According to DFT-PBEsol, trigonal terbium oxysulfide (space group P-3m1) has an enthalpy of formation of -3.20 eV atom⁻¹. In the lab, it shows a formation enthalpy of -1763 kJ/mol (powder, average of compiled experimental values).
According to rVV10, Hf3Te2 (space group I4/mmm) (+4.5% uniaxial strain along [100]) (remark: without LO-TO splitting) has a highest-frequency Γ mode without LO–TO splitting of 166 cm⁻¹.